Crystal & Space group & System & Theory & Calculated energy gap [eV] & experiment \\
\hline
TaNbC$_{2}$ & P-6m2 & - & DFT (PBEsol) & 0.00 & - \\
MnGa & - & thin (110)-oriented layer, t$_{film}$ ≈ 9 Å, surface ∥ parent {100}_cubic, outermost Ga → Al & DFT (PBEsol) & 0.00 & - \\
sinoite (Si$_{2}$N$_{2}$O) & - & (110) surface plane, d$_{slab}$ = 18.9 Å & HSE06@PBE & 5.21 & - \\
HfTaPtSe$_{6}$ & Cm & - & DFT (LDA) & 0.00 & - \\
wurtzite CdS(10-10) surface & P6$_{3}$mc & d$_{slab}$ = 7.1 Å & HSE06@PBE & 2.52 & bulk CdS (P63mc): band gap 2.45 eV (298 K) \\
Nb$_{2}$BP(11-20) surface & P6$_{3}$/mmc & d$_{slab}$ = 6.7 Å & DFT (PBE) & 0.00 & - \\
Pb$_{2}$TeS(110) surface & P4/mmm & d$_{slab}$ = 6.3 Å & rev-vdW-DF2 & 0.86 & - \\
Ag$_{3}$In & - & thin (10-10)-oriented layer, roughly 8 Å in thickness, outermost In sites occupied by Sn & DFT (PBEsol) & 0.00 & - \\
HgTiN$_{2}$(11-20) surface & P3m1 & d$_{slab}$ = 6.9 Å & hybrid DFT (HSE06) & 2.40 & - \\
SnSi$_{5}$(010) surface & Imm2 & 17.8 Å thick hydrogen-passivated film & WC & 0.50 & - \\
MgGeN$_{2}$(11-20) surface & P3m1 & d$_{slab}$ = 16.0 Å & DFT (r2SCAN) & 0.96 & MgGeN2 (Pna21): band gap 4.28 eV (film, optical transmittance) \\
Li2Pt3B & P4332 & (001) surface, 10.1 Å film & DFT (PBEsol) & 0.00 & bulk Li2Pt3B (P4332): band gap 0 eV (a metal, no gap) \\
rutile-type SiO$_{2}$(100) surface & - & d$_{slab}$ = 18.9 Å & HSE06@PBE & 6.67 & bulk SiO2 (P42/mnm): optical gap 8.75 eV (single crystal, 290 K, optical absorption threshold) \\
ZrTiNbN$_{3}$ & C2 & - & DFT (PBEsol) & 0.00 & - \\
RbAuS & Cmcm & (100) surface, 16.5 Å film & hybrid DFT (HSE06) & 2.86 & - \\
Zn3SSeTe & Cm & - & HSE06@PBE & 1.83 & - \\
TaZrS$_{4}$ & P2/m & 2D sheet, 2 ML & DFT (LDA) & 0.00 & - \\
B1 BaS(110) surface & - & d$_{slab}$ = 13.7 Å & BLYP+D3(BJ) & 2.04 & bulk BaS (Fm-3m): band gap 3.88 eV \\
gamma''-NbNi$_{3}$(100) surface & I4/mmm & d$_{slab}$ = 3.6 Å & DFT (PBEsol) & 0.00 & - \\
Mo$_{4}$CoPtNi$_{2}$ & P4/mmm & - & DFT (r2SCAN) & 0.00 & - \\
alpha-GeSe & Pnma & sheet, 2 layers & rev-vdW-DF2 & 1.00 & GeSe (Pnma): band gap 1.26 eV (nanostructure, 4 layers, diffuse reflectance) \\
TaW$_{2}$(001) surface & Fmmm & d$_{slab}$ = 13.6 Å & DFT (r2SCAN) & 0.00 & - \\
ZnCdF$_{4}$ & Cmmm & - & PBE+D3 & 2.98 & - \\
Re3Co & P63/mmc & (10-10) surface, 9.2 Å film & r2SCAN+rVV10 & 0.00 & - \\